Computed values

When S substituting for Cl in Rb2ClI (P4/mmm) (1 in 8) is calculated with DFT-LDA, the calculated largest energy gap near the Fermi level is 2.994 eV and the calculated electronic gap between occupied and empty levels is 0.232 eV.
We ran optB88-vdW on neutral cobalt on the nickel site (CoNi) in Fe3Co2Ni (P4/mmm, No. 123) (24-atom cell) and found that its density of states within about 0.4 eV of the Fermi energy is 1.006 states/eV per atom, its spin polarization near the Fermi level is -69.37 %, its net μ_spin per cell is 49.84 Bohr magnetons and its maximum atom-resolved spin moment is 2.739 Bohr magnetons.
We ran DFT (PBE) on a (110) film of triiron aluminide (about 8 Å thick, with Ru for the outermost Fe) and found that its vacuum work function is 4.71 eV.
When Heusler MnNi2Sn(110) surface (8.4 Å film) is calculated with r2SCAN meta-GGA, the density of states within about 0.2 eV of the Fermi energy is 0.569 states/eV per atom, the spin polarization near the Fermi level is -31.36 % and the maximum atom-resolved spin moment is 3.987 Bohr magnetons.
When a neutral O vacancy in O3-NaCoO2 (R-3m) (28-atom cell) is calculated with r2SCAN meta-GGA, the calculated largest energy gap near the Fermi level is 1.461 eV and the calculated electronic gap between occupied and empty levels is 1.461 eV.
When VNbN2(110) surface (Cmc21, No. 36) (11.8 Å film) is calculated with DFT (PBEsol), the mean NN distance is 2.072 Å, the vertical distance between the film's topmost and bottommost nuclei is 10.75 Å and the shortest nearest-neighbor distance is 2.021 Å.
When Ga3PAs2 (Imm2, No. 44) is calculated with AM05, the calculated band gap is 0.87 eV.
When a substitutional zinc impurity at the aluminum site (ZnAl) in Ga2AlPSb2 (P3m1, No. 156) (1 in 4) is calculated with DFT (PBE), the density of states within about 0.4 eV of the Fermi energy is 0.133 states/eV per atom.
When Al2SbAs (Pmn21, No. 31) is calculated with DFT-LDA, the volume per atom is 25.2 Å3/atom.
When a substitutional silver impurity at the cadmium site (AgCd) in cadmium diarsenide (I4122, No. 98) (1 in 8) is calculated with DFT (PBEsol), the calculated largest energy gap near the Fermi level is 0.269 eV and the calculated electronic gap between occupied and empty levels is 0.000 eV. When undoped CdAs2 (I4122) is measured, the band gap is 1.0 eV (298 K).
We ran BLYP on bcc vanadium metal and found that its density of states within about 0.4 eV of the Fermi energy is 1.702 states/eV per atom.
When the (010) surface of HfZrH4 (C2/m) (7.0 Å film) is calculated with PET-OMat-S (machine-learned potential), the specific surface energy is 1.51 J m-2.
When a substitutional zirconium impurity at the niobium site (ZrNb) (site 1 of 5) in Ta3Nb5N8 (Pm, No. 6) (1 in 10) is calculated with PET-OMat-S (machine-learned potential), the substitutional energy is -1.37 eV.
We ran SevenNet-0 (machine-learned potential) on a substitutional nitrogen impurity at the oxygen site (NO) (site 3 of 6) in Ta3NbO10 (Amm2, No. 38) (1 in 20) and found that its substitutional energy is 4.92 eV.
When Al3InP4 (P-43m, No. 215) is calculated with GFN1-xTB (tight binding), the G_Hill is 31.21 GPa, the E_VRH is 81.42 GPa, the mixing enthalpy with respect to F-43m AlP and F-43m InP is -133.0 meV/atom, the ν_VRH is 0.304, the empirical-model Hv is 4.712 GPa and the polycrystalline P-wave velocity is 6.154 km s⁻¹.
We ran DFT (PBE) on WZ indium monophosphide(11-20) surface (8.4 Å film) and found that its specific surface energy is 0.50 J m-2. As measured, InP (F-43m) has a surface energy of 0.86 J/m² ((110) face, fracture surface energy).
When SnGeN2 (Ima2) is calculated with DFT (PBE), the volume per atom is 14.4 Å3/atom.
When wurtzite aluminium antimonide(11-20) surface (P63mc, No. 186) (13.0 Å film) is calculated with HSE06@PBE, the calculated min. direct gap is 1.806 eV. Experimentally, bulk AlSb (F-43m) has a smallest direct gap of 2.3 eV (300 K).
We ran DFT (PBE) on a (110) film of YSc2N3 (about 9 Å thick ({100} on the underlying cubic axes), with Ga for the outermost Y) and found that its calculated min. direct gap is 0.375 eV.
When ScAlO3 (Cm) is calculated with MACE-MPA-0 (machine-learned potential), the Debye temperature from elastic wave velocities is 673.1 K.
When a substitutional aluminum impurity at the silicon site (AlSi) (6-fold site) in SnSi3O8 (Immm, No. 71) (1 in 12) is calculated with DFT (PBE), the substitutional energy is 0.40 eV.
When zinc monoxide(10-10) surface (8.4 Å film) is calculated with DFT (PBEsol), the E_vac − E_VBM is 5.86 eV. Experiment gives the (10-10) surface of ZnO (P63mc) an ionisation energy of 7.82 eV ((10-10) face).
We ran r2SCAN meta-GGA on Ti5NbN6(100) surface (C2/m, No. 12) (13.5 Å film) and found that its density of states within about 0.2 eV of the Fermi energy is 0.382 states/eV per atom.
When the (110) surface of CaHF (F-43m) (11.5 Å film) is calculated with HSE06 hybrid DFT, the E_vac − E_VBM is 5.67 eV.
When SrAg2Au3 (Cmmm, No. 65) is calculated with DFT (PBE), the heat of formation is -0.40 eV per atom.
We ran r2SCAN meta-GGA on a substitutional cadmium impurity at the aluminum site (CdAl) in aluminium nitride (1 in 18) and found that its net μ_spin per cell is 1 Bohr magnetons and its maximum atom-resolved spin moment is 0.142 Bohr magnetons.
When Sn2S3Te (P21/m, No. 11) is calculated with PBEsol+D3(BJ), the volume per atom is 23.1 Å3/atom.
We ran DFT (PBEsol) on Cu3Au-type Ni3Mn(111) surface (4.0 Å film) and found that its total magnetic moment per atom is 1.38 Bohr magnetons per atom.
When Mg2ZnO3(001) surface (Immm, No. 71) (18.1 Å film) is calculated with SCAN, the E_vac − E_VBM is 4.60 eV.
We ran MACE-MPA-0 (machine-learned potential) on a neutral native tantalum interstitial (Ta_i) in Li5TaO5 (C2/m, No. 12) (33-atom cell, from the pure elements) and found that its formation energy E_f is 4.80 eV.
When 1T-platinum(IV) selenide (P-3m1, No. 164) is calculated with PBE+D3(BJ), the a-axis lattice constant is 3.771 Å, the c-axis lattice parameter is 4.805 Å, the theoretical density is 9.905 g cm⁻³, the mean NN distance is 2.527 Å and the average layer-to-layer distance is 4.805 Å. Experiment gives it a = 3.724, c = 5.062 Å (trigonal, C6) and a density of 9.53 g/cm³.
We ran r²SCAN+D3(BJ) on Te substituting for Br (site 3 of 3) in NbBr4 (C2/m) (12.5% Te) (remark: doubtful) and found that its a-axis lattice constant is 12.37 Å.